SOGGA gives the (101) surface of Hf5PtZn4 [P4/mmm] (12.9 Å film) a workfunction of 4.05 eV.
GGA-PBEsol predicts that a (11-20)-oriented surface of Ba2Pt [R-3m] (13.5 Å film) has a specific surface energy of 0.56 J m⁻².
GGA-PBEsol gives CdGePAs [Cc] (remark: without LO-TO splitting) a highest Γ-point phonon frequency of 364 cm⁻¹.
SG4 predicts that Nb2W2Mo3 [C2/m] has a D(E) averaged from about 0.2 eV below to about 0.2 eV above EF of 0.494 states/eV per atom.
GGA-PBEsol gives Fe5Ir6Ga [C2/m] (remark: not the ground state) a computed electronic band gap of 0.00 eV.
GGA-PBEsol predicts that substitutional aluminum on the cobalt site (Al_Co) in ThCr2Si2-type NpCo2Si2 (25% Al) (remark: not the ground state) has a lattice parameter a of 3.822 Å, a cell parameter along the c axis of 10.00 Å, an avg. dopant–NN distance (4 neighbors) of 2.407 Å and an atomic volume change ΔΩ/Ω0 of 3.774 %.
GGA-PBEsol gives Co2PdNi [I-4m2] (remark: without LO-TO splitting) a highest Γ-point phonon frequency of 259 cm⁻¹.
BEEF-vdW gives MgZn6Ga2 [Immm] a D(E) averaged from about 0.4 eV below to about 0.4 eV above EF of 0.335 states/eV per atom.
GGA-PBEsol predicts that substitutional niobium on the zirconium site (Nb_Zr) (13-fold site) in Zr3AgZn2 [P4/mmm] (1 in 12) has a ΔE_sub of 0.63 eV.
HSE06 hybrid DFT gives a (100)-oriented surface of Ti6RuFe [I4/mmm] (8.5 Å film) (remark: doubtful: it includes the strain energy of another functional's geometry) a specific surface energy of 2.11 J m⁻².
r2SCAN meta-GGA gives CdPbP2 [I-42d] a density of 5.851 g/cm3, a mean nearest-neighbour (NN) spacing of 2.590 Å, a lattice parameter a of 6.015 Å, a cell parameter along the c axis of 11.97 Å and an average bond length from Pb to its 4 closest atoms of 2.622 Å.
r2SCAN meta-GGA gives a neutral copper-site vacancy (V_Cu) in CaPtCuGa2 [I-4m2] (25-atom cell, from the pure elements) a formation energy of 0.22 eV.
r2SCAN meta-GGA gives RuFe2Al3 [P4/mmm] a D(E) averaged from about 0.4 eV below to about 0.4 eV above EF of 0.608 states/eV per atom, a DOS spin polarization near EF of -53.59 % and a max. atomic spin moment ms of 2.191 Bohr magnetons.
r2SCAN+D3(BJ) gives a neutral Pd vacancy (site 1 of 4) in Nb2VPd9 [P4/mmm] (24-atom cell, from the pure elements) (remark: doubtful: it includes the strain energy of another functional's geometry) a formation energy of 2.44 eV.
DFT-LDA gives NaLi3Mn2Br4Cl4 [Pm] (remark: doubtful: it includes the strain energy of another functional's geometry) an enthalpy of formation of -1.46 eV/atom.
r2SCAN+SOC predicts that a neutral gallium-site vacancy (V_Ga) in Sc2Ga2Al [P4/mbm] (30-atom cell, from the pure elements) (remark: doubtful: it includes the strain energy of another functional's geometry) has a formation energy of 1.81 eV.
r2SCAN meta-GGA gives a (101)-oriented surface of Hf5Te4 [I4/m] (14.1 Å film) a mean nearest-neighbour (NN) spacing of 2.864 Å, a z_max − z_min of the slab's atomic positions of 12.97 Å and a min. internuclear distance of 2.765 Å.
MS0 predicts that TaCo4 [I4/m] has a D(E) averaged from about 0.4 eV below to about 0.4 eV above EF of 0.730 states/eV per atom, a DOS spin polarization near EF of -44.18 % and a max. atomic spin moment ms of 1.523 Bohr magnetons.
BLYP gives the (101) surface of VMo4GeSi2 [I4/mcm] (8.6 Å film) a D(E) averaged from about 0.2 eV below to about 0.2 eV above EF of 0.791 states/eV per atom.
SCAN+rVV10 gives a neutral zinc-site vacancy (V_Zn) (site 1 of 3) in CdZn3Te4 [P1] (32-atom cell, from the pure elements) (remark: doubtful: it includes the strain energy of another functional's geometry) a formation energy of 2.54 eV.
r2SCAN meta-GGA predicts that substitutional lutetium on the tin site (Lu_Sn) in Ti5Sn3 [P6_3/mcm] (1 in 12) has a D(E) averaged from about 0.4 eV below to about 0.4 eV above EF of 0.896 states/eV per atom.
WC gives neutral interstitial nitrogen (N_i) in Ga8N3P3Sb2 [Pm] (32-atom cell) a D(E) averaged from about 0.4 eV below to about 0.4 eV above EF of 0.134 states/eV per atom.
mBEEF gives a (110)-oriented surface of MgZr2Pt [P4mm] (9.4 Å film) a workfunction of 3.88 eV.
HSE06 hybrid DFT gives a neutral gallium antisite on the barium site (Ga_Ba) in Ba2Pt4Ga3Sb [C222] (30-atom cell) a D(E) averaged from about 0.4 eV below to about 0.4 eV above EF of 0.345 states/eV per atom.
HSE06 hybrid DFT predicts that a (110)-cut slab of Sc4RhGa3 (about 9 Å thick, with Sn for the outermost Ga) has a computed electronic band gap of 0.00 eV.
r2SCAN meta-GGA predicts that LiMgRh8Zn2Ga4 [I4/mmm] has a V/N of 13.4 Å³/atom.
In the lab, undoped Li2O (Fm-3m) shows an optical gap of 6.6 eV (optical absorption). HSE06 hybrid DFT gives substitutional rhenium on the lithium site (Re_Li) in antifluorite lithium oxide (1 in 32) (remark: doubtful) a computed width of the largest electronic gap close to EF of 1.991 eV.
PET-OMat-S (machine-learned potential) gives InGaAl3Sb5 [Imm2] a Debye temperature (elastic) of 244.7 K.
DFT-LDA gives Ge substituting for Al (site 1 of 6) in TaNb3Al12 [P2/m] (1 in 24) a D(E) averaged from about 0.4 eV below to about 0.4 eV above EF of 0.223 states/eV per atom.
HSE06 hybrid DFT gives substitutional chlorine on the selenium site (Cl_Se) (site 1 of 3) in MgCu2SiSe4 [Pmn2_1] (1 in 16) a ΔE_sub of 0.82 eV.
HSE06 hybrid DFT gives Cd4ZnSe2S3 [P1] a mixing energy relative to Cd4ZnS5 and Cd4ZnSe5 in the I-4 structure of 3.909 meV/atom.
r2SCAN meta-GGA predicts that a neutral Ru vacancy in ThRu4P12 [Im-3] (34-atom cell, from the pure elements) has a formation energy of 6.03 eV.